Calculations on tetragonal AgHg$_{2}$InS$_{4}$ [#121] with HSE06 yield a calculated lowest direct bandgap of 0.901 eV and a directional harmonic mean hole mass ⟨1/m$_{h}$*⟩⁻¹ of 0.270 m₀.

With PBEsol, we obtain for monoclinic cobalt monosilicide [#14] a DOS near E$_{F}$ (about ±0.2 eV) of 0.162 states/eV per atom.

Calculations on ScCoNiB2 [I-4m2] with SevenNet-0 (machine-learned potential) yield a volume per atom of 10 Å3/atom.

With N12-SX, we obtain for cubic OSc$_{3}$W [#221] (using the Sc$_{3}$NbO cell parameters) a DOS near E$_{F}$ (about ±0.2 eV) of 0.568 states/eV per atom.

With HISS, we obtain for tetragonal SSe$_{2}$TeZn$_{4}$ [#121] a calculated energy band gap of 2.8 eV.

With PET-OMAD-S+D3(BJ) (machine-learned potential), we obtain for Ba4SSe3 [Cmmm] (-2.4% biaxial strain in the (100) plane) an E$_{strained}$ − E$_{unstrained}$ of 10.20 meV per atom and an average in-plane stress (tensile positive) of -2.137 GPa.

Calculations on hexagonal CuInSc [#194] with r²SCAN yield a volume per atom of 19 Å3/atom.

With HSE06, we obtain for rhombohedral P$_{2}$PbTe$_{4}$ [#166] a calculated lowest direct bandgap of 0.832 eV.

With HISS+SOC, we obtain for antiperovskite CLa$_{3}$Sn a DOS near E$_{F}$ (about ±0.2 eV) of 0.392 states/eV per atom.

Calculations on hexagonal Al$_{3}$Pt$_{2}$Sc [#191] (using the YPt$_{2}$Al$_{3}$ cell parameters) with HSE06 yield a DOS near E$_{F}$ (about ±0.2 eV) of 0.383 states/eV per atom.

Calculations on tetragonal Hf$_{3}$Sc$_{2}$Zn [#123] with r²SCAN yield a formation enthalpy of 0.0 eV per atom.

Calculations on orthorhombic MoNiPtW [#47] with PBEsol yield a volume per atom of 14 Å3/atom.

Calculations on orthorhombic BaInPdZn$_{2}$ [#44] (P = 2 GPa) with HSE12s yield a volume per atom of 23 Å3/atom.

Calculations on hexagonal boron triiodide [#176] with PET-OMat-S+D3(BJ) (machine-learned potential) (remark: without LO-TO splitting) yield a top zone-centre optical mode of 676 cm⁻¹.

Calculations on trigonal BiGa$_{3}$P$_{2}$ [#156] (using the Ga$_{3}$P$_{2}$Sb cell parameters) with HSE06 yield a DOS near E$_{F}$ (about ±0.2 eV) of 0.031 states/eV per atom.

Calculations on marcasite-type ruthenium dinitride with HSE06 yield a volume per atom of 9 Å3/atom.

With PBEsol, we obtain for CsPbCO3F [P-6m2] a formation enthalpy of -1.8 eV per atom.

Experiment gives SrIn2P2 (P63/mmc) a volume of 25.86 Å³/atom (90 K, diffraction). With r²SCAN, we obtain for SrIn2P2 [R-3m] a volume per atom of 26 Å3/atom.

Calculations on tetragonal AgBaC$_{2}$ [#123] with OFR2 yield a volume per atom of 19 Å3/atom.

Calculations on monoclinic AgO$_{5}$SSc [#15] with r2SCAN-L yield a directional harmonic mean hole mass ⟨1/m$_{h}$*⟩⁻¹ of 2.927 m₀.

Calculations on orthorhombic LaNNi$_{2}$P [#63] with PET-MAD-S 1.6 (machine-learned potential) (remark: without LO-TO splitting) yield a top zone-centre optical mode of 465 cm⁻¹.

With optB88-vdW, we obtain for hexagonal AuGaO$_{2}$ [#194] a DOS near E$_{F}$ (about ±0.2 eV) of 0.107 states/eV per atom.

With SevenNet-l3i5 (machine-learned potential), we obtain for tetragonal InMgPt [#107] a volume per atom of 18 Å3/atom.

With HSE06, we obtain for Ba3AsBr3 [#221] (on the lattice of Sr3AsBr3) a calculated energy band gap of 1.1 eV.